ZrSnSi2O8 [I-4], -3% biaxial strain in the (001) plane by rigid-ion Morse (force field) -> volume 9.7 Å³ per atom
tetragonal Zr4MoCo [No. 97] by r²SCAN -> volume 19.9 Å³ per atom
Ag2CO3 [P21/m] by r²SCAN -> volume 12.5 Å³ per atom [experiment: volume = 12.57 Å³/atom (diffraction)]
orthorhombic IrPtCuAl3 [No. 65] by PET-OMat-S (machine-learned potential) -> volume 14.0 Å³ per atom
orthorhombic TiV2W [No. 71] by r2SCAN+rVV10 -> volume 14.7 Å³ per atom
trigonal ordered Cs1.5Rb1.5Bi [No. 156], biaxial ε∥ = -0.8%, (0001) plane by PET-OMAD-S (machine-learned potential) -> volume 51.8 Å³ per atom
rhombohedral Lu8O8H7F [No. 160], 20 GPa by PET-MAD-S 1.6+D3(BJ) (machine-learned potential) -> volume 10.3 Å³ per atom
tetragonal Mg2SnS4 [No. 121], biaxial ε∥ = +1.2%, (100) plane by SevenNet-0 (machine-learned potential) -> volume 26.0 Å³ per atom